Simulation summary

With r²SCAN+rVV10, we obtain for the monoclinic LaAuO3 (100) surface in P21/m, #11 (15.3 Å thick layer) an electron affinity of 2.38 eV.
With HSE12s, we obtain for the tetragonal MoNiCu2 (110) surface in P4mm, #99 (5.5 Å thick layer) (remark: doubtful: it includes the strain energy of another functional's geometry) a surface energy of 2.14 J/m².
With r²SCAN+SOC, we obtain for tetragonal TiW5Al2 in P-4m2, #115 a calculated band gap of 0.00 eV.
Calculations on Pb substituting for In (site 3 of 3) in Au2In3Sb in P-4m2 (8.33% Pb) with LDA yield a density of states within about 0.4 eV of the Fermi level of 0.381 states/eV per atom.
With HSE06+D3, we obtain for a 2D sheet of orthorhombic PdPS (palladium phosphide sulfide) in Pbcn, #60 (2L) a calculated band gap of 2.12 eV. As measured, bulk PdPS (Pbcn) has a band gap of 1.45 eV.
With HSE06, we obtain for monoclinic AuAg4In in C2/m, #12 (remark: doubtful: it includes the strain energy of another functional's geometry) an energy of formation of -0.08 eV per atom.
With HSE06, we obtain for Mo on the Zn site (Mo_Zn) in ZnTe (zinc telluride) (site fraction 1/16) a lattice constant a of 6.150 Å, a mean distance from the doped site to its 4 nearest neighbours of 2.663 Å and a change in volume per atom of 0.241 %.
Calculations on the rhombohedral Ti3Nb2Al2 (0001) surface in R-3m, #166 (13.3 Å thick layer) with LDA yield a density of states within about 0.2 eV of the Fermi level of 1.214 states/eV per atom.
With PBEsol, we obtain for the tetragonal MoPt5Cu4 (101) surface in P4/mmm, #123 (8.2 Å thick layer) a calculated band gap of 0.00 eV.
Calculations on a neutral Te vacancy (next to 2 Sn, 1 Te and 1 Ti) in TiSn3S4Te4 in C2/m (36-atom cell) with PBEsol yield a density of states within about 0.4 eV of the Fermi level of 0.351 states/eV per atom.
With r²SCAN+SOC, we obtain for the (11-20) surface of InBiTe2 in R3m (8.8 Å film) an ionization potential of 4.57 eV.
Calculations on monoclinic NbCr2Se6 in C2/m, #12 with rVV10 yield a density of states within about 0.2 eV of the Fermi level of 0.416 states/eV per atom, a spin polarisation near the Fermi level of 47.44 %, a shear modulus (Hill average) of 23.49 GPa, a Young's modulus (Hill average) of 59.55 GPa, a largest spin moment on one atom of 2.592 μB and a Poisson's ratio (Hill average) of 0.267.
With r2SCAN, we obtain for trigonal CsAgSnCl6 in P312, #149 a mean electron mass of 1.24 electron masses.
With HSEsol, we obtain for Ag substituting for Ta in TaIrSi in Pnma (1 in 8) a density of states within about 0.4 eV of the Fermi level of 0.261 states/eV per atom.
With mTASK, we obtain for the monoclinic ordered In0.6Al0.4P0.8As0.2 (100) surface in C2, #5 (13.6 Å thick layer) an electron affinity of 3.40 eV.
With HSE06, we obtain for Ge substituting for Al in Mg6ZnAl in P-6m2 (1 in 6) a density of states within about 0.4 eV of the Fermi level of 0.319 states/eV per atom.
With HSE06, we obtain for a neutral Ir-on-Zr antisite (Ir_Zr) (14-fold site) in monoclinic ZrIr in P21/m, #11 (32 atoms per supercell) a density of states within about 0.4 eV of the Fermi level of 0.417 states/eV per atom.
With r²SCAN+SOC, we obtain for the tetragonal Ta2Al (101) surface in I4/mcm, #140 (13.9 Å thick layer) a surface energy of 2.59 J/m².
Calculations on Cd on the Mn site (Cd_Mn) in tetragonal CsMnF4 in P4/n, #85 (site fraction 1/4) with HSE06 yield a substitution energy of 3.14 eV.
With MS0, we obtain for Au substituting for Hg (4-fold site) in Cs5Hg19 in I4/m (1 in 19) (remark: doubtful: it includes the strain energy of another functional's geometry) a substitution energy of 0.14 eV.
Calculations on the monoclinic RhAu3Cu4 (100) surface in C2/m, #12 (8.0 Å thick layer) with PBEsol (remark: doubtful) yield a density of states within about 0.2 eV of the Fermi level of 0.486 states/eV per atom.
With PET-MAD-S 1.6 (machine-learned potential), we obtain for a neutral Ru-on-Nb antisite in TiNbRu6 in P4/mmm (32-atom cell, from the pure elements) a defect formation energy of 1.25 eV.
With TM, we obtain for tetragonal Ti3Ta2NbRu6 in P4mm, #99 a density of states within about 0.4 eV of the Fermi level of 1.022 states/eV per atom.
Calculations on Cu substituting for Ni in ScPd2Ni in P4/mmm (12.5% Cu) with HSE06 yield a density of states within about 0.4 eV of the Fermi level of 0.283 states/eV per atom, a spin polarisation near the Fermi level of -10.90 % and a largest spin moment on one atom of 0.961 μB.
Calculations on tetragonal Zr2Ir2FeNiAl2 in P-4m2, #115 with PBEsol yield a lattice constant a of 4.365 Å, a lattice constant c of 6.185 Å, a density of 10.36 g/cm³, a mean distance to the nearest neighbour of 2.673 Å and a mean distance from Fe to its 8 nearest neighbours of 2.672 Å.
With PBEsol+DMFT, we obtain for a (001) film of Cr2ZrS4 (about 11 Å thick (on the ordered crystal's own axes), with Se for the outermost S) a largest lasting moment of a d shell in the paramagnet of 2.592 μB and a largest instantaneous moment of a d shell of 3.033 μB.
With PBEsol, we obtain for Mn on the Si site (Mn_Si) in cadmium silicon diphosphide chalcopyrite (site fraction 1/10) a net spin moment of the cell of 3 μB and a largest spin moment on one atom of 2.631 μB.
Calculations on the monoclinic TlInTiF6 (010) surface in Cm, #8 (6.0 Å thick layer) with PBEsol yield an ionization potential of 6.09 eV.
With HSE06+D3(BJ), we obtain for W3SeS5 in Cm (remark: doubtful: it includes the strain energy of another functional's geometry) an energy of mixing from WS2 and WSe2 in the R3m structure of 0.977 meV/atom.
Calculations on a neutral Te monovacancy (V_Te) (site 2 of 4) in monoclinic ZnIn5Te8 in C2, #5 (28-atom supercell, elemental reference states) with PBEsol yield a defect formation energy of 0.36 eV.
With HISS, we obtain for the orthorhombic La7Bi3N2 (010) surface in Cmmm, #65 (12.7 Å thick layer) (remark: doubtful: it includes the strain energy of another functional's geometry) a surface energy of 0.21 J/m².
With r2SCAN, we obtain for a neutral S monovacancy (V_S) (next to 3 Mo) in trigonal ZrMoS2Te2 in P3m1, #156 (24-atom supercell, elemental reference states) (remark: doubtful: it includes the strain energy of another functional's geometry) a defect formation energy of 3.34 eV.